Task: estimate the r2SCAN+D4 result for S2O3Cl4 (No. 2).
Answer: volume 20.9 Å³ per atom

Q: What does DFT-PBE give for sodium ferrite (NaFeO2) (No. 152)?
A: The volume is 13.6 Å³ per atom.
When NaFeO2 (Pna21) is measured, the volume is 13.60 Å³/atom (diffraction).